Simulation summary

## cubic ordered Hf0.5Zr0.5Fe2 [F-43m], [001] axis strained uniaxially by +1%
GAM results
density of states within about 0.2 eV of the Fermi energy: 0.552 states/eV per atom
near-EF spin polarization: -0.11 %
maximum atom-resolved spin moment: 2.215 μ_B

## hexagonal BaNi2Ge [P63/mmc]
DFT (PBEsol) results
enthalpy of formation: -0.39 eV per atom

## tetragonal BeMnTe2 [I-42d]
r2SCAN meta-GGA results
remark: doubtful: two programs disagree under PBEsol
average electron effective mass: 1.24 m0

## CH4N2S [P21/c], at 2 GPa
HSE06+D3 results
theoretical minimum direct energy gap: 5.482 eV
direction-averaged hole mass mh (harmonic mean): 2.230 m0

## monoclinic Zr2NbWN4 [C2/m]
RPA@r²SCAN results
enthalpy of formation: -1.16 eV per atom

## orthorhombic AuSbS2 [Pnma]
r²SCAN+D3(BJ) results
enthalpy of formation: -0.13 eV per atom

## C16H10ZnN4O2 [P-1]
vdW-DF results
theoretical minimum direct energy gap: 2.589 eV

## hexagonal niobium diboride
HSEsol results
theoretical energy band gap: 0.00 eV
experiment: band gap 0 eV (AlB2 type, a metal, no gap)

## monoclinic PdAu2 [C2/m], [010] axis strained uniaxially by -2.4%
DFT (PBEsol) results
density of states within about 0.2 eV of the Fermi energy: 0.371 states/eV per atom
uniaxial stress (tension positive): -1.425 GPa

## ZrNbGaC [P-3m1], P3m1 order with 0% unlike pairs
r2SCAN meta-GGA results
density of states within about 0.4 eV of the Fermi energy: 0.351 states/eV per atom
relative energy vs. the P-6m2 ordering with 33% heteroatomic pairs: 17.10 meV atom⁻¹

## CH7N7O4 [Pc]
rev-vdW-DF2 results
theoretical minimum direct energy gap: 2.408 eV

## trigonal ZrTa2SiC4 [P3m1]
PET-MAD-S 1.6 (machine-learned potential) results
elastic tensor component C44: 82.50 GPa
ν (Hill average): 0.305
longitudinal wave velocity of the polycrystalline aggregate: 6.154 km s⁻¹
polycrystalline transverse sound velocity: 3.257 km s⁻¹
Debye temperature from elastic constants: 452.9 K

## rhombohedral Ru3AlCo3 [R3m], [0001] axis strained uniaxially by -3.6%
r2SCAN meta-GGA results
remark: not the ground state
density of states within about 0.2 eV of the Fermi energy: 0.862 states/eV per atom
near-EF spin polarization: -27.62 %
maximum atom-resolved spin moment: 2.069 μ_B

## rhombohedral MgAgCl3 [R-3]
DFT (PBEsol) results
volume: 21.5 Å³ per atom

## triclinic As5P3 [P1], ordered, space group P1, 58% unlike pairs
RPA@r²SCAN results
relative energy vs. the P1 ordering with 75% heteroatomic pairs: -7.233 meV atom⁻¹

## CrB-type vanadium monoboride
HSE06 hybrid DFT results
theoretical energy band gap: 0.00 eV
experiment: band gap 0 eV (metallic, no gap)

## BaAl2O4 [P6322], +2.4% biaxial strain in the (0001) plane, other dimensions held
HSE06 hybrid DFT results
average nearest-neighbour interatomic distance: 1.926 angstrom
distance from aluminum to the closest atom in its first coordination shell: 1.744 angstrom
longest Al bond length in the first coordination shell: 1.767 angstrom

## NaTaO3 [Cmcm]
MACE-MPA-0+D3(BJ) (machine-learned potential) results
volume: 11.9 Å³ per atom
experiment: NaTaO3 (Pnma): volume 12.54 Å³/atom (diffraction)

## orthorhombic Fe2IrZn [Cmmm], moments aligned ↑↑↓
r2SCAN meta-GGA results
remark: doubtful: it relaxed to a cell whose proportions differ from the given one's by over 8%
net magnetic moment μ: 0.57 Bohr magnetons per atom

## PdPtSe2O6 [P-1], -1% uniaxial strain along [001]
rev-vdW-DF2 results
average electron effective mass: 1.47 m0

## monoclinic NbCdI4 [C2/m]
vdW-DF-cx results
volume: 32.9 Å³ per atom

## orthorhombic La2NiP [Pnma]
r2SCAN meta-GGA results
bulk modulus B0: 67 GPa

## orthorhombic Sn2C3 [Imm2]
r2SCAN meta-GGA results
remark: doubtful: it includes the strain energy of another functional's geometry
enthalpy of formation: 1.16 eV per atom

## trigonal RaBi2O6 [P-31m]
DFT (PBEsol) results
remark: doubtful
direction-averaged hole mass mh (harmonic mean): 1.878 m0

## C6H6GaIO2 [P-1]
vdW-DF2 results
remark: doubtful
average electron effective mass: 2.99 m0

## triclinic C16H11ClO [P1], (001) plane strained biaxially by +0.5%
r²SCAN+D3(BJ) results
longest Cl bond length in the first coordination shell: 1.735 angstrom
strain component in the direction normal to (001): -0.445 %

## monoclinic Al2STe2 [C2/m]
r²SCAN+D3(BJ) results
direction-averaged hole mass mh (harmonic mean): 0.501 m0

## tetragonal Ni4Au3 [I4/mmm], ferromagnetic configuration
HSE06 hybrid DFT results
theoretical energy band gap: 0.00 eV

## Co2Pt [P-3m1], +1% biaxial strain in the (0001) plane
MEAM (force field) results
ΔE vs. the undeformed cell: 3.015 meV atom⁻¹
half-trace of the in-plane stress tensor (compression negative): 3.662 GPa

## rhombohedral V6Ru7 [R-3m], [0001] axis strained uniaxially by +0.75%
PET-OMat-S (machine-learned potential) results
ΔE vs. the undeformed cell: 0.406 meV atom⁻¹
uniaxial stress (tension positive): 1.343 GPa

## rhombohedral NiPbH6 [R-3m], (10-10) plane strained biaxially by -1.2%
HSE06 hybrid DFT results
length of lattice vector c: 11.68 angstrom
calculated density: 6.286 g/cm3
average nearest-neighbour interatomic distance: 1.620 angstrom
distance from nickel to the closest atom in its first coordination shell: 1.487 angstrom
longest Ni bond length in the first coordination shell: 1.487 angstrom
strain component in the direction normal to (10-10): 0.817 %

## orthorhombic Pb2P2O5 [Immm]
SevenNet-l3i5 (machine-learned potential) results
lowest q = 0 optical phonon frequency ν_opt (minus sign if imaginary): -442.5 cm⁻¹